Simulation summary

MACE-MPA-0 (machine-learned potential) gives CuBe2As2 (P-3m1) a G_VRH of 16.33 GPa, an E_VRH of 45.86 GPa, an elastic tensor component C11 of 114.8 GPa, an elastic tensor component C12 of 68.83 GPa, an elastic tensor component C13 of 59.03 GPa and an elastic tensor component C33 of 115.9 GPa. PET-OMat-S (machine-learned potential) predicts that InGaO3 (Cm) (-0.75% uniaxial strain along [010]) has a strain-induced change in total energy of 0.383 meV atom⁻¹ and a uniaxial stress (tension positive) of -1.316 GPa. MACE-MPA-0 (machine-learned potential) gives PbSi2Ge3 (I-4m2) (Imm2 order) an atomic volume of 24.6 Å³ per atom. HSE06@PBE gives hexagonal Na3Sb (P = 0.5 GPa) a theoretical E_gap of 1.09 eV. In the lab, Na3Sb (hexagonal, P63/mmc) shows a band gap of 1.1 eV (n-type photocathode). DFT (PBEsol) gives MgV2O6 (C2/m) a length of lattice vector a of 9.876 Å, a cell parameter along the b axis of 3.464 Å, a length of lattice vector c of 6.998 Å, a mass per unit volume of 3.114 g cm⁻³, a ⟨d_NN⟩ of 1.736 Å and a conventional unit-cell parameter β of 98.15 degrees. Experimentally, it has a = 9.296, b = 3.5, c = 6.741 Å (monoclinic brannerite-type, powder XRD, on the paper's own axes). PW91 predicts that TaW5N6 (Cm) has an electronic DOS in a window of about ±0.4 eV centered on the Fermi energy of 0.479 states/eV per atom. r2SCAN meta-GGA gives Ge2Si (Imm2) a min. optical phonon freq. at Γ (imag. as negative) of 93.34 cm^-1. DFT (PBEsol) gives Hf2ZrNbO8 (Amm2) (+3% shear strain between [001] and [010]) a ⟨d_NN⟩ of 2.049 Å, a shortest Hf nearest-neighbour distance of 2.039 Å and a maximum first-shell bond length around hafnium of 2.519 Å. DFT (PBEsol) gives alpha-GeTe (R3m) (at 3 GPa) a theoretical E_gap of 0.20 eV. In experiments on GeTe (distorted rock salt, R3m) at ambient pressure, the band gap is 0.6 eV. r2SCAN meta-GGA predicts that PtPdGeSi (P21/m) (-1% (100) biaxial strain) has a maximum first-shell bond length around silicon of 2.582 Å and a (100) out-of-plane strain of 1.045 %. DFT (PBEsol) gives D022 Pd3Ta an atomic volume of 14.9 Å³ per atom. Experiment gives it a volume of 15.01 Å³/atom (diffraction). DFT (PBE) predicts that ordered Sc0.6In0.4N (I4/mmm) (+1.5% (110) biaxial strain) has a conduction-band effective mass of 0.26 m_e.